formula  space group  case  measured  theory  remark  result
ordered ZnSe0.125Te0.875  P3m1, trigonal  -  -  DFT-HSE06  -  formation energy per atom -0.63 eV per atom
I  P2/c, monoclinic  +2% biaxial strain in the (001) plane  unstrained I (phase not stated): band gap = 1.3 eV (approximate)  TASK  -  calculated band gap E_g 1.21 eV
Pd2Zn3  P-3m1, trigonal  -  -  PET-OMat-S (machine-learned potential)  -  Voigt–Reuss–Hill shear modulus 27.79 GPa; Hill-averaged Young's modulus 76.47 GPa; C11 147.6 GPa; C12 80.35 GPa; C13 68.95 GPa; C33 194.1 GPa
La2Ag2SiZn  P3m1, trigonal  on the lattice of La2Ag2SiSn  -  DFT-r2SCAN  -  average distance from the Zn site to its 3 nearest neighbors 2.689 Å
Sb2S2Se  R-3m, rhombohedral  -2.25% biaxial strain in the (0001) plane  Sb2S2Se (alloy, Pnma): band gap = 1.42 eV (film, optical transmission)  PBE0-1/3  -  calculated lowest direct bandgap 1.885 eV
Na2CdCl4  Cmmm, orthorhombic  on the lattice of Na2MgCl4  -  DFT-HSE06  -  calculated band gap E_g 5.41 eV
LaCuSnS3  P21/m, monoclinic  -  -  DFT-PBEsol  -  static dielectric constant ε_0 24.7
NaAlS2  R-3m  on the lattice of AgAlS2  -  DFT-r2SCAN  without LO-TO splitting  highest phonon wavenumber at q = 0 (without LO–TO splitting) 491 cm^-1